DFT results

According to a hydrogen-like model (on r²SCAN+rVV10's band mass), Mo-site Ta in MoW₃Se₈ [P6̄m2, no. 187] (remark: a hydrogen-like estimate) has an acceptor transition level relative to the valence band maximum of 0.10 eV and a depth of the defect's deepest level from the nearer band edge of 0.10 eV.
At the r²SCAN level, Co₅Fe₆Mn(100) [Cmmm, no. 65] shows an E_vac − EF of 4.80 eV.
At the r²SCAN level, Au₂Y₃Ca [Pmc2₁, no. 26] shows a compression modulus of 61 GPa.
Experimentally, CaTeO3 (P21) has a volume of 17.48 Å³/atom (diffraction). At the HSE06 level, CaTeO₃ [P2₁, no. 4] shows a volume of 17.7 Å³/atom.
At the the Bethe-Salpeter equation (on r²SCAN's bands, from HSE06's gap) level, Hf₂₄PbSi₇O₆₄ [P4̄2m, no. 111] (gap: HSE06) shows a first bright exciton energy (based on the HSE06 gap) of 4.33 eV.
At the r²SCAN level, AgIn2AsTe2 [I-4m2] shows a heat of formation of -0.37 eV per atom.
Measurements on TlNa (Fd-3m) find a formation enthalpy of -33.08 kJ/mol (298 K). At the optB86b-vdW level, TlNa [P6₃/mmc, no. 194] shows a heat of formation of -0.06 eV per atom.
According to r²SCAN, Ti₃AlKO₈ [Cm, no. 8] has a heat of formation of -3.19 eV per atom.
According to the study of a defect (r²SCAN, against HSE06's band edges), Cu in an interstitial position in HfZn₂O₄ [C2/m, no. 12] has a ΔEf of the defect at midgap under optimal growth conditions for its formation of 0.95 eV and a Cu_i formation energy (EF at midgap, elemental Cu reference) of 0.95 eV.
According to r²SCAN+U, V₁₂PbO₃₀ [P1, no. 1] has a net spin moment of 0.00 Bohr magnetons per atom.
According to PBEsol against the same mixture relaxed again, Ta₄Cu₂O₁₁ [C2/c, no. 15] (compare: mixture) has an E(compound) − E(competing-phase mixture) in PBEsol of 30 meV atom⁻¹.
At the r²SCAN level, Al₂CoSi₂ [C2/m, no. 12] shows a shear modulus of elasticity of 65 GPa and a Young's modulus of elasticity of 168 GPa.
At the r²SCAN+U level, VRa₂O₄ [I4/mmm, no. 139] shows a shear modulus of elasticity of 41 GPa and a Young's modulus of elasticity of 107 GPa.
According to r²SCAN+rVV10, Zr3O [R32] has a net spin moment of 0.00 Bohr magnetons per atom.
According to r²SCAN+rVV10, a neutral vacant I site in AuLaI [P3̄m1, no. 164] (I-rich) has a formation enthalpy of 3.04 eV.
At the r²SCAN level, Al₄CoMg(211) [Pmma, no. 51] (no spin) shows a surface energy σ of 1.32 J/m^2.